Calculations on ordered Sn0.5Si0.5C in P3m1, trigonal with MACE-MPA-0 (machine-learned potential) yield a compression modulus of 154 GPa. With DFT-PBE, we obtain for an atomically thin sheet of TiSnSe4 (+2.4% in-plane biaxial strain) (remark: doubtful) a density of states within about 0.2 eV of the Fermi energy of 0.247 states/eV per atom. Calculations on ordered In0.5Ga0.25Al0.25O in P-31m, trigonal (biaxially strained by -1.5% in the (0001) plane) with DFT-PBE yield a strain perpendicular to the (0001) plane of 0.323 %. Calculations on Rb2Se3 in Cmc2_1, orthorhombic with HSE06@PBE yield a computed band gap Eg of 1.4 eV. With SevenNet-l3i5 (machine-learned potential), we obtain for ZrMoN2 in P-6 a G_VRH of 56.96 GPa, a modulus of elasticity (Hill average) of 159.3 GPa, a single-crystal elastic constant C11 of 317.5 GPa, a single-crystal elastic constant C12 of 251.8 GPa, a single-crystal elastic constant C13 of 194.3 GPa and a single-crystal elastic constant C33 of 434.9 GPa. Calculations on ordered In0.2Ga0.6Al0.2P in R3m, rhombohedral (+2.25% (0001) biaxial strain, out-of-plane dimension fixed) with DFT-r2SCAN yield a lowest Γ-point phonon frequency excluding acoustic modes (imaginary reported as negative) of 50.97 cm^-1, a ⟨ε∞⟩ of 9.264 and a long-wavelength refractive index n∞ averaged over polarisation directions of 3.044. With GW (G0W0@PBE), we obtain for MgZnO2 in P4/mmm a computed lowest direct bandgap of 4.452 eV. Experimentally, MgZnO2 (alloy, P63mc) has a band gap of 4.5 eV (film). With DFT-PBEsol, we obtain for ordered In0.25Sc0.75N in I4/mmm, tetragonal a harmonic mean of the directional hole effective masses of 0.496 m_0. Calculations on wurtzite CuCl in P63mc (-1.5% biaxial strain in the (0001) plane) with DFT-PBEsol yield a strain energy of 1.875 meV atom⁻¹ and an average in-plane stress (tensile positive) of -0.953 GPa. With PBE+D3(BJ), we obtain for ordered ScSbS1.5Te1.5 in C2/m, monoclinic a mean distance between the scandium site and the 6 closest atoms of 2.784 Å. With DFT-PBE, we obtain for Li2TaVO6 in R3, rhombohedral (uniaxial [0001] strain of +3%, laterally clamped) a mean distance to the closest neighbouring atom of 1.863 Å, a shortest Ta–X distance (X in the first shell) of 1.877 Å and a distance from tantalum to the furthest atom in its first coordination sphere of 1.877 Å. Calculations on BaPbHf2O6 in Amm2, orthorhombic with DFT (LDA) (remark: doubtful) yield an average electron effective mass of 0.89 m_0. With RPBE, we obtain for an atomically thin sheet of NbNBr a density of states within about 0.2 eV of the Fermi energy of 1.449 states/eV per atom. Calculations on Sn7Si5 in P3m1, trigonal (biaxially strained by -2% in the (0001) plane) with GFN1-xTB (tight binding) yield a strain energy of 5.732 meV atom⁻¹ and an average in-plane stress (tensile positive) of -1.478 GPa. Calculations on GeSi2N4 in Imma, orthorhombic (biaxially strained by +0.8% in the (001) plane) with SevenNet-l3i5 (machine-learned potential) yield a strain energy of 1.714 meV atom⁻¹ and an average in-plane stress (tensile positive) of 3.809 GPa. With DFT-r2SCAN, we obtain for YScInN3 in Cm, monoclinic a shortest Sc–X distance (X in the first shell) of 2.225 Å and a distance from scandium to the furthest atom in its first coordination sphere of 2.442 Å. With DFT (LDA), we obtain for Na2CdSi in F-43m, cubic a formation enthalpy of 0.0 eV per atom. With MACE-MPA-0 (machine-learned potential), we obtain for AlInGa2O6 in Cm (remark: without LO-TO splitting) a top zone-centre optical mode of 723 cm^-1. With MACE-MPA-0 (machine-learned potential), we obtain for ordered Na0.5Li0.5Ni2O3 in P-3m1, trigonal a lowest Γ-point phonon frequency excluding acoustic modes (imaginary reported as negative) of 59.08 cm^-1. With DFT-PBEsol, we obtain for VOS in Cmmm, orthorhombic (under 8 GPa pressure) a net magnetic moment μ of 0.3 Bohr magnetons per atom. With DFT (LDA), we obtain for ordered In0.5Ga0.5Se in P-6m2, hexagonal a mean atomic volume of 26 Å³/atom. With DFT-PBEsol, we obtain for LiFe2ZnAs2 in P4mm (-1% uniaxial strain along [001]) a density of states within about 0.2 eV of the Fermi energy of 0.536 states/eV per atom, a strain energy of 0.483 meV atom⁻¹ and a uniaxial stress (tension positive) of -1.673 GPa. With DFT-r2SCAN, we obtain for YScIn2N4 in R-3m, rhombohedral a lattice parameter a of 3.339 Å, a cell parameter along the c axis of 31.78 Å, a crystallographic density Dx of 6.810 g/cm3, a mean distance to the closest neighbouring atom of 2.327 Å, a shortest In–X distance (X in the first shell) of 2.348 Å and a distance from indium to the furthest atom in its first coordination sphere of 2.353 Å. Calculations on ordered Mg0.5Cd0.5S in P3m1, trigonal (-1% [11-20] uniaxial strain) with DFT-PBEsol yield a static εr of 8. With CHGNet 0.3.0 (machine-learned potential), we obtain for Ca3Hf3Cd2C2 in P-4m2, tetragonal (biaxially strained by -3% in the (001) plane) a strain energy of 20.91 meV atom⁻¹ and an average in-plane stress (tensile positive) of -5.225 GPa. With DFT-PBE, we obtain for Li2ZrTeO6 in R3 (remark: doubtful) a harmonic mean of the directional hole effective masses of 2.461 m_0. Calculations on Zn2NCl in P3m1, trigonal with PBE+rVV10L yield a mean atomic volume of 17 Å³/atom. Calculations on Cs2Rb4Mn2O5 in C2/m, monoclinic with PBE+U yield a computed k-mesh bandgap (can be wider than the actual bandgap, values under 0.1 eV given as 0) of 0.59 eV. With PBE+D3(BJ), we obtain for Mg10TlAs in Amm2, orthorhombic a computed band gap Eg of 0.0 eV. With GFN1-xTB (tight binding), we obtain for inverse spinel magnesium gallate in Imma, orthorhombic (-0.8% [010] uniaxial strain) a strain energy of 0.309 meV atom⁻¹ and a uniaxial stress (tension positive) of -1.171 GPa. Calculations on Ti3Pd3GeSi2 in P-62m, hexagonal (biaxially strained by -2.4% in the (0001) plane) with SCAN yield a density of states within about 0.2 eV of the Fermi energy of 0.513 states/eV per atom. With DFT-PBEsol, we obtain for hexagonal lanthanum oxysulfide (remark: without LO-TO splitting) a top zone-centre optical mode of 404 cm^-1.